Computed values

| Compound | Space group | System | Theory | Remark | Result | expt. |
|---|---|---|---|---|---|---|
| thortveitite (scandium disilicate) | C2/m | +3% equibiaxial strain in (100) | rigid-ion Morse (force field) | - | elastic strain energy 19.70 meV per atom; average in-plane stress (σxx + σyy)/2 (tensile > 0) 8.813 GPa | - |
| alpha-magnesium chloride | - | +5.4% [1-100]/[11-20] shear strain | PBEsol+D3(BJ) | without LO-TO splitting | highest-frequency Γ mode without LO–TO splitting 359 cm⁻¹ | - |
| trigonal arsenic sulfoiodide (AsSI) | P3m1 | same cell size and shape as SbSI | r2SCAN0 | - | theoretical bandgap energy 2.63 eV | - |
| rhombohedral Al2Sc3N5 | R-3m | (0001) plane strained biaxially by +3%, remaining dimensions unchanged | GGA-PBEsol | - | lowest zone-centre optic mode frequency (negative when imaginary) 109.5 cm⁻¹ | - |
| orthorhombic Al4GaN5 | Imm2 | +0.5% uniaxial deformation along [100] | r²SCAN | - | d_max from Ga to its first coordination shell 1.957 Å; mean lateral strain ε_lat -0.118 % | - |
| tetragonal GaBiSc2O | P4/mmm | - | r²SCAN | doubtful: the cell and its end members may not have kept one structure | mixing enthalpy with respect to Pm-3m Sc3GaO and Pm-3m Bi3GaO 15.03 meV per atom | - |
| monoclinic ZrHf2Ca3Sb6 | Cm | - | PET-MAD-S 1.6 (machine-learned potential) | - | bulk modulus B0 57 GPa | - |
| orthorhombic CoW | Pmma | +1.5% equibiaxial strain in (001) | HSE | - | density of states within about 0.2 eV of the Fermi energy 0.632 states/eV per atom; average vF 5.010 10⁵ m/s; elastic strain energy 11.15 meV per atom; average in-plane stress (σxx + σyy)/2 (tensile > 0) 8.895 GPa | - |
| rhombohedral SnZnSc2O6 | R3 | +1% uniaxial deformation along [0001] | GGA-PBEsol | without LO-TO splitting | highest-frequency Γ mode without LO–TO splitting 631 cm⁻¹ | - |
| tetragonal Hg2OTe | I-42d | - | GGA-PBEsol | - | mean atomic volume 24.4 Å³ per atom | - |
| Ta2W3Ge | R-3m | - | WC | - | ΔEf -0.03 eV atom⁻¹ | - |
| hexagonal NiYGe | P6_3/mmc | - | r²SCAN | doubtful: it relaxed to a cell whose proportions differ from the given one's by over 8% | ΔEf -0.81 eV atom⁻¹ | - |
| tetragonal Al2NiTa | P4/mmm | - | PET-OMat-S (machine-learned potential) | - | mean atomic volume 14.3 Å³ per atom | - |
| Ti2InAl | P4/mmm | - | r²SCAN | - | density of states within about 0.2 eV of the Fermi energy 0.746 states/eV per atom; average vF 3.389 10⁵ m/s; polarization-averaged intraband plasma energy 4.148 eV; unscreened plasma energy in the basal plane 4.830 eV; ħω_p,c 2.225 eV; direction-averaged resistivity scaling figure of merit (ρ0λ) 11.50 10⁻¹⁶ Ω m² | - |
| orthorhombic InPS4 | I222 | - | r2SCAN0 | - | theoretical minimum direct energy gap 4.273 eV | InPS4 (I-4): band gap = 3.44 eV |
| monoclinic Zn3MgO2S2 | C2 | - | MACE-MPA-0 (machine-learned potential) | - | VRH shear modulus G 29.74 GPa; Hill-averaged Young's modulus 79.42 GPa; highest Gamma-point phonon wavenumber of the calculated cell 445.7 cm⁻¹; mixing enthalpy with respect to I-42d Zn2OS and I-42d Mg2OS -5.081 meV per atom; Poisson's ratio νH in the Hill approximation 0.335; polycrystalline longitudinal elastic wave velocity vl 5.412 km/s | - |
| monoclinic V2TaN | C2/m | - | rev-vdW-DF2 | - | ΔEf -0.85 eV atom⁻¹ | - |
| TaCo | Cmcm | - | DFT-LDA | - | density of states within about 0.2 eV of the Fermi energy 0.536 states/eV per atom; average vF 2.862 10⁵ m/s | - |
| trigonal EuMg2As2 | P-3m1 | - | HSE | - | lowest zone-centre optic mode frequency (negative when imaginary) 94.60 cm⁻¹ | - |
| Bi3AsSe6 | R3m | +1% biaxial strain in the (0001) plane | SevenNet-0+D3(BJ) (machine-learned potential) | - | mean atomic volume 27.0 Å³ per atom | - |
| TaZr2Si3C6 | P3m1 | - | GGA-PBEsol | doubtful: the average over energy may be far from the value at the Fermi level itself, and can even change the other way | density of states within about 0.4 eV of the Fermi energy 0.243 states/eV per atom | - |
| monoclinic Al4InSb5 | Cm | - | r²SCAN | - | mean atomic volume 30.5 Å³ per atom | - |
| cubic Ga2Sc6N | Fm-3m | - | PET-OMat-S (machine-learned potential) | without LO-TO splitting | highest-frequency Γ mode without LO–TO splitting 477 cm⁻¹ | - |
| trigonal MoCl6 | P-31m | external pressure of 1 GPa | HSE06+D3 | - | lowest zone-centre optic mode frequency (negative when imaginary) 64.59 cm⁻¹ | - |